With PBEsol, we obtain for Cd substituting for In (site 1 of 2) in ZnIn2Se4 in I-4 (under +0.75% of biaxial strain in the (001) plane, 10% Cd) an a of 5.718 Å, a unit-cell edge length c of 11.34 Å, a mean dopant-site bond length (CN = 4) of 2.629 Å and a change in average atomic volume of -0.601 %.
Calculations on B31 MnP with PBE yield an a of 5.186 Å, a length of lattice vector b of 3.153 Å, a unit-cell edge length c of 5.842 Å, a density ρ of 5.975 g/cm³, a mean nearest-neighbour distance of 2.262 Å and a minimum interatomic distance of 2.262 Å. In the lab, MnP (Pnma) shows a = 5.916 Å (orthorhombic, distorted NiAs type (Pbnm setting), single crystal, Pbnm setting, on the paper's own axes) and a density of 5.706 g/cm³ (X-ray).
Calculations on CdSnPSb in R3m with PBE yield an a of 4.432 Å and a unit-cell edge length c of 21.93 Å.
With PBEsol, we obtain for a Sn atom occupying a Sb lattice site (Sn_Sb) in GeSb2Te4 in R-3m (1 out of 8) an a of 4.222 Å, a unit-cell edge length c of 39.35 Å, a mean dopant-site bond length (CN = 6) of 3.062 Å and a change in average atomic volume of 0.281 %.